DFT results

At the r²SCAN level, IrCo₂V (P4/mmm) shows a volume of 12.0 Å³ per atom.
According to r2SCAN+U+rVV10, SnCoY₂O₆ (Pmc2₁) has a volume of 13.2 Å³ per atom.
At the r²SCAN level, Ga₇FeMn₂N₁₀ (P4̄m2) shows a volume of 11.3 Å³ per atom.
According to r2SCANh, LiGaS₂ (lithium gallium sulfide) (Pca2₁) has a volume of 19.9 Å³ per atom. As measured, LiGaS2 (Pna21) has a volume of 19.90 Å³/atom (diffraction).
At the r2SCAN+rVV10 level, Ag2BiGeO5 (P-3) shows a volume of 13.9 Å³ per atom.
According to r²SCAN, CuPa₂C₂ (I4/mmm) has a volume of 15.8 Å³ per atom.
According to HSE, ZnCu₂O₄ (Fd3̄m) has a volume of 10.1 Å³ per atom.
According to r2SCAN+U, Cr₂Si₅O₁₂ (C2) has a volume of 13.2 Å³ per atom.